{"compound": "GeSSe3Sn", "space_group": "#6", "method": "PET-MAD-S 1.6+D3(BJ) (machine-learned potential)", "remark": "without LO-TO splitting", "top zone-centre optical mode [cm⁻¹]": 326}
{"compound": "Ga2LiPd", "space_group": "#225", "system": "ε_biax = +0.8% in the (001) plane", "method": "AM05", "remark": "without LO-TO splitting", "top zone-centre optical mode [cm⁻¹]": 382}
{"compound": "zinc-blende CdTe", "lab value": "highest zone-centre phonon 141 cm⁻¹ (Raman scattering)", "method": "MACE-MPA-0 (machine-learned potential)", "remark": "without LO-TO splitting", "top zone-centre optical mode [cm⁻¹]": 124}
{"compound": "beta′-AgCd", "method": "DFT (PBEsol)", "remark": "without LO-TO splitting", "top zone-centre optical mode [cm⁻¹]": 139}
{"compound": "Y4Bi3Sb", "space_group": "Pm-3m", "system": "+4.5% shear strain between [110] and [001]", "method": "r2SCAN meta-GGA", "remark": "without LO-TO splitting", "top zone-centre optical mode [cm⁻¹]": 152}
{"compound": "Al4AsSb3", "space_group": "#38", "method": "PET-OMAD-S (machine-learned potential)", "remark": "without LO-TO splitting", "top zone-centre optical mode [cm⁻¹]": 348}
{"compound": "LaPd2As2", "space_group": "I4/mmm", "system": "+2% biaxial strain in the (001) plane", "method": "PET-OMAD-S (machine-learned potential)", "remark": "without LO-TO splitting", "top zone-centre optical mode [cm⁻¹]": 233}
{"compound": "O4SiTi", "space_group": "#65", "method": "PET-MAD-S 1.6 (machine-learned potential)", "remark": "without LO-TO splitting", "top zone-centre optical mode [cm⁻¹]": 867}
{"compound": "CaMnO3", "space_group": "#148", "method": "PET-OMat-S (machine-learned potential)", "remark": "without LO-TO splitting", "top zone-centre optical mode [cm⁻¹]": 630}
{"compound": "BaZrO3", "space_group": "I4/mcm", "system": "-0.5% uniaxial strain along [001]", "lab value": "unstrained BaZrO3 (cubic perovskite, Pm-3m): highest zone-centre phonon 516 cm⁻¹ (single crystal, infrared reflectivity with Kramers-Kronig analysis)", "method": "rigid-ion Morse (force field)", "remark": "doubtful: the result may have an error that comes from the set-up or the analysis; without LO-TO splitting", "top zone-centre optical mode [cm⁻¹]": 841}
{"compound": "ZrPtGe", "space_group": "F-43m", "method": "DFT (PBEsol)", "remark": "without LO-TO splitting", "top zone-centre optical mode [cm⁻¹]": 212}
{"compound": "B4NP3", "space_group": "#215", "method": "GFN1-xTB (tight binding)", "remark": "without LO-TO splitting", "top zone-centre optical mode [cm⁻¹]": 831}
{"compound": "Ag2NbO6Ta", "space_group": "#123", "method": "DFT (PBE)", "remark": "without LO-TO splitting", "top zone-centre optical mode [cm⁻¹]": 867}
{"compound": "AgIn", "space_group": "C2/m", "system": "-1.5% biaxial strain in the (001) plane", "method": "r2SCAN meta-GGA", "remark": "without LO-TO splitting", "top zone-centre optical mode [cm⁻¹]": 157}
{"compound": "HgO4S", "space_group": "#216", "method": "DFT (PBE)", "remark": "without LO-TO splitting", "top zone-centre optical mode [cm⁻¹]": 1072}
{"compound": "Ba2O6RuSn", "space_group": "#123", "method": "SevenNet-0 (machine-learned potential)", "remark": "not the ground state; without LO-TO splitting", "top zone-centre optical mode [cm⁻¹]": 620}
{"compound": "Ge2O6Zr", "space_group": "#71", "method": "DFT (PBEsol)", "remark": "without LO-TO splitting", "top zone-centre optical mode [cm⁻¹]": 673}
{"compound": "trigonal Te", "space_group": "P3121", "system": "+2% biaxial strain in the (0001) plane, other dimensions held", "lab value": "unstrained Te (hexagonal (trigonal) tellurium, P3121): highest zone-centre phonon 141.1 cm⁻¹ (Raman)", "method": "DFT (PBEsol)", "remark": "without LO-TO splitting", "top zone-centre optical mode [cm⁻¹]": 126}
{"compound": "Ca4BiNbS8", "space_group": "C2/m", "method": "PET-MAD-S 1.6 (machine-learned potential)", "remark": "without LO-TO splitting", "top zone-centre optical mode [cm⁻¹]": 382}
{"compound": "TaCu2Al", "space_group": "P4mm", "method": "r2SCAN meta-GGA", "remark": "without LO-TO splitting", "top zone-centre optical mode [cm⁻¹]": 322}
{"compound": "HfO4Ti", "space_group": "#119", "system": "biaxially strained by -2.4% in the (001) plane, cell otherwise fixed", "method": "MACE-MPA-0 (machine-learned potential)", "remark": "without LO-TO splitting", "top zone-centre optical mode [cm⁻¹]": 689}
{"compound": "BaCaO6Zr2", "space_group": "#38", "method": "SevenNet-0 (machine-learned potential)", "remark": "without LO-TO splitting", "top zone-centre optical mode [cm⁻¹]": 745}
{"compound": "CuN4Sc2Si", "space_group": "#187", "method": "PET-OMAD-S (machine-learned potential)", "remark": "without LO-TO splitting", "top zone-centre optical mode [cm⁻¹]": 642}
{"compound": "half-Heusler ScNiBi", "space_group": "F-43m", "method": "DFT (PBE)", "remark": "without LO-TO splitting", "top zone-centre optical mode [cm⁻¹]": 210}
{"compound": "Mo2C", "space_group": "Pbcn", "method": "DFT-LDA", "remark": "without LO-TO splitting", "top zone-centre optical mode [cm⁻¹]": 723}
{"compound": "HfTa2", "space_group": "#227", "system": "in the HfV2 lattice", "method": "PET-MAD-S 1.6 (machine-learned potential)", "remark": "without LO-TO splitting", "top zone-centre optical mode [cm⁻¹]": 346}
{"compound": "AlFe2V", "space_group": "#225", "system": "[001] axis strained by -4.5%, remaining dimensions unchanged", "method": "DFT (PBEsol)", "remark": "without LO-TO splitting", "top zone-centre optical mode [cm⁻¹]": 436}
{"compound": "MoW2", "space_group": "#164", "system": "ε_biax = +1.5% in the (0001) plane", "method": "DFT (PBE)", "remark": "without LO-TO splitting", "top zone-centre optical mode [cm⁻¹]": 213}
{"compound": "CHfNbSi", "space_group": "#160", "method": "PET-OMat-S (machine-learned potential)", "remark": "without LO-TO splitting", "top zone-centre optical mode [cm⁻¹]": 608}
{"compound": "Bi2SSeTe", "system": "sheet, +1.5% biaxial strain in its plane", "method": "DFT (PBEsol)", "remark": "without LO-TO splitting", "top zone-centre optical mode [cm⁻¹]": 219}
{"compound": "SnTe", "system": "two-dimensional structure", "method": "SevenNet-l3i5 (machine-learned potential)", "remark": "without LO-TO splitting", "top zone-centre optical mode [cm⁻¹]": 126}
{"compound": "B2 NiAl", "space_group": "Pm-3m", "method": "DFT (PBE)", "remark": "without LO-TO splitting", "top zone-centre optical mode [cm⁻¹]": 291}